Computed values

We ran HSE06 on HfPd2 in #191 and found that its density of electronic states g(E) within roughly 0.2 eV on either side of the Fermi level is 0.664 states/eV per atom and its Fermi velocity averaged over the Fermi surface is 5.944 10⁵ m/s. When TaIr5Al4 in #123 is calculated with PBEsol, the density of electronic states g(E) within roughly 0.2 eV on either side of the Fermi level is 0.192 states/eV per atom, the isotropic shear modulus μ (Hill approximation) is 140.5 GPa, the aggregate Young's modulus Y (VRH) is 357.1 GPa, the C11 is 457.0 GPa, the C12 is 150.1 GPa and the C13 is 180.1 GPa. We ran PBEsol on ScNbCo4 in #216 (-1% equibiaxial strain in (110)) and found that its density of electronic states g(E) within roughly 0.2 eV on either side of the Fermi level is 1.260 states/eV per atom, its elastic strain energy is 3.175 meV atom⁻¹ and its mean in-plane stress (negative in compression) is -4.236 GPa. When Ti3PtZn2 in #164 is calculated with WC, the density of electronic states g(E) within roughly 0.2 eV on either side of the Fermi level is 1.144 states/eV per atom. When PtGe2 in #58 is calculated with LDA, the density of electronic states g(E) within roughly 0.2 eV on either side of the Fermi level is 0.366 states/eV per atom. When CaCd3 in #221 (constrained to the CaIn3 lattice) is calculated with PBEsol, the density of electronic states g(E) within roughly 0.2 eV on either side of the Fermi level is 0.576 states/eV per atom, the Fermi velocity averaged over the Fermi surface is 8.003 10⁵ m/s, the unscreened plasma energy averaged over polarisation directions is 7.307 eV and the ⟨ρλ⟩ (orientational average) is 9.116 10⁻¹⁶ Ω m². When fct FePt (uniaxial strain ε = +3% along [100]) is calculated with r2SCAN+SOC, the density of electronic states g(E) within roughly 0.2 eV on either side of the Fermi level is 0.667 states/eV per atom, the max. atomic spin moment ms is 3.275 μB and the max. abs. orbital moment on a single atom is 0.065 μB. Experiment gives FePt (P4/mmm) an ordered moment of 2.8 μB (for Fe, by neutron diffraction, on a bulk sample). When TaSi in Pnma (-1% uniaxial strain along [001]) is calculated with HSE06, the density of electronic states g(E) within roughly 0.2 eV on either side of the Fermi level is 0.408 states/eV per atom, the elastic strain energy is 1.799 meV atom⁻¹ and the applied uniaxial stress (σ > 0 for tension) is -3.782 GPa. We ran optB88-vdW on In4GaAsSb4 in #160 and found that its density of electronic states g(E) within roughly 0.2 eV on either side of the Fermi level is 0.046 states/eV per atom. We ran HSE12s on YCu2GeP in #107 and found that its density of electronic states g(E) within roughly 0.2 eV on either side of the Fermi level is 0.365 states/eV per atom. When LaCoNiP2 in #119 (-1% equibiaxial strain in (001)) is calculated with PBEsol, the density of electronic states g(E) within roughly 0.2 eV on either side of the Fermi level is 0.854 states/eV per atom, the spin polarization around the Fermi energy is -23.20 %, the max. atomic spin moment ms is 0.646 μB, the elastic strain energy is 0.932 meV atom⁻¹ and the mean in-plane stress (negative in compression) is -0.915 GPa. When TiRhCuSi2 in #119 is calculated with HSE06, the density of electronic states g(E) within roughly 0.2 eV on either side of the Fermi level is 0.310 states/eV per atom. When V2GaC in R-3m is calculated with r2SCAN+rVV10, the density of electronic states g(E) within roughly 0.2 eV on either side of the Fermi level is 0.598 states/eV per atom and the Fermi velocity averaged over the Fermi surface is 3.305 10⁵ m/s. When YNiHgGe2 in I-4m2 (on the lattice of YNiHgSi2) is calculated with SCAN, the density of electronic states g(E) within roughly 0.2 eV on either side of the Fermi level is 0.235 states/eV per atom. When VS2 in #186 is calculated with PBEsol+SOC, the density of electronic states g(E) within roughly 0.2 eV on either side of the Fermi level is 0.611 states/eV per atom, the max. atomic spin moment ms is 0.521 μB and the max. abs. orbital moment on a single atom is 0.006 μB. When YCuIn5 in P4/mmm is calculated with PBEsol, the density of electronic states g(E) within roughly 0.2 eV on either side of the Fermi level is 0.419 states/eV per atom. When LaZn5P in #123 is calculated with HISS+SOC, the density of electronic states g(E) within roughly 0.2 eV on either side of the Fermi level is 0.398 states/eV per atom. When orthorhombic NiGe in Pnma is calculated with PBEsol, the density of electronic states g(E) within roughly 0.2 eV on either side of the Fermi level is 0.299 states/eV per atom. We ran HSE06 on LaSc2Ga2 in #139 and found that its density of electronic states g(E) within roughly 0.2 eV on either side of the Fermi level is 0.499 states/eV per atom, its isotropic shear modulus μ (Hill approximation) is 40.33 GPa, its aggregate Young's modulus Y (VRH) is 100.6 GPa, its C11 is 89.45 GPa, its C12 is 58.62 GPa and its C13 is 40.27 GPa. We ran TPSS on HfNb2C2N in P3m1 and found that its density of electronic states g(E) within roughly 0.2 eV on either side of the Fermi level is 0.313 states/eV per atom. When RuCuAl4 in #166 is calculated with HSE12, the density of electronic states g(E) within roughly 0.2 eV on either side of the Fermi level is 0.274 states/eV per atom. We ran SOGGA11 on Mo4ZnAlC2 in #187 and found that its density of electronic states g(E) within roughly 0.2 eV on either side of the Fermi level is 0.506 states/eV per atom. When LaRh2Si2N in #139 (+1.5% equibiaxial strain in (100)) is calculated with HSE06, the density of electronic states g(E) within roughly 0.2 eV on either side of the Fermi level is 0.270 states/eV per atom, the elastic strain energy is 6.082 meV atom⁻¹ and the mean in-plane stress (negative in compression) is 4.146 GPa. When Hf3BN2 in #71 (-0.75% equibiaxial strain in (001)) is calculated with r²SCAN, the density of electronic states g(E) within roughly 0.2 eV on either side of the Fermi level is 0.208 states/eV per atom, the elastic strain energy is 2.358 meV atom⁻¹ and the mean in-plane stress (negative in compression) is -4.135 GPa. When La2RhSe in #123 is calculated with LDA, the density of electronic states g(E) within roughly 0.2 eV on either side of the Fermi level is 0.821 states/eV per atom and the Fermi velocity averaged over the Fermi surface is 3.871 10⁵ m/s. We ran r²SCAN on Sc3SbTe2 in #71 and found that its density of electronic states g(E) within roughly 0.2 eV on either side of the Fermi level is 0.618 states/eV per atom. When Ti2SnC in #160 (constrained to the Ti2GaC lattice) is calculated with PBEsol, the density of electronic states g(E) within roughly 0.2 eV on either side of the Fermi level is 0.401 states/eV per atom and the Fermi velocity averaged over the Fermi surface is 4.745 10⁵ m/s. We ran HSE06 on CaLa2PtN in #123 and found that its density of electronic states g(E) within roughly 0.2 eV on either side of the Fermi level is 0.711 states/eV per atom. We ran vdW-DF2 on TiAgCuSn in #216 (constrained to the TiRhCuSn lattice) (remark: doubtful) and found that its density of electronic states g(E) within roughly 0.2 eV on either side of the Fermi level is 1.000 states/eV per atom, its Fermi velocity averaged over the Fermi surface is 2.251 10⁵ m/s and its max. atomic spin moment ms is 0.000 μB. We ran r2SCAN+SOC on BaCuSn in #44 (constrained to the BaAgSn lattice) and found that its density of electronic states g(E) within roughly 0.2 eV on either side of the Fermi level is 0.221 states/eV per atom. We ran AM05 on Hf2CrN3 in Immm (-0.75% biaxial strain in the (001) plane) and found that its density of electronic states g(E) within roughly 0.2 eV on either side of the Fermi level is 0.307 states/eV per atom, its spin polarization around the Fermi energy is -21.55 % and its max. atomic spin moment ms is 2.343 μB. When Ga4P3Bi in #160 is calculated with TPSS, the density of electronic states g(E) within roughly 0.2 eV on either side of the Fermi level is 0.129 states/eV per atom.